Rb3TaO8 (I-42m); WC; mean atomic volume 16 Å³/atom; vs measured: volume 16.76 Å³/atom (diffraction)
trigonal HfSSe$_{3}$Sn (P3m1, no. 156), at 1.5 GPa; optB88-vdW; mean atomic volume 24 Å³/atom
cubic AgF$_{6}$Se (Fm$\bar{3}$m, no. 225); DFT-LDA; mean atomic volume 17 Å³/atom
monoclinic AuS (C2/m, no. 12), -1.5% biaxial strain in the (100) plane; HSE06+D3; mean atomic volume 22 Å³/atom
orthorhombic NO$_{3}$Sr$_{2}$Ta (Cmcm, no. 63), -3.6% biaxial strain in the (010) plane; r²SCAN; mean atomic volume 14 Å³/atom
monoclinic Gd$_{2}$O$_{7}$Si$_{2}$ (C2/m, no. 12), +1.5% biaxial strain in the (100) plane; r²SCAN; mean atomic volume 14 Å³/atom; vs measured: unstrained Gd2O7Si2 (P-1): volume 12.29 Å³/atom (diffraction)
HfO2 (Pbcn); r²SCAN; mean atomic volume 12 Å³/atom; vs measured: HfO2 (P21/c): volume 11.53 Å³/atom (diffraction)
monoclinic LaSSeY (Cm, no. 8); BEEF-vdW; mean atomic volume 25 Å³/atom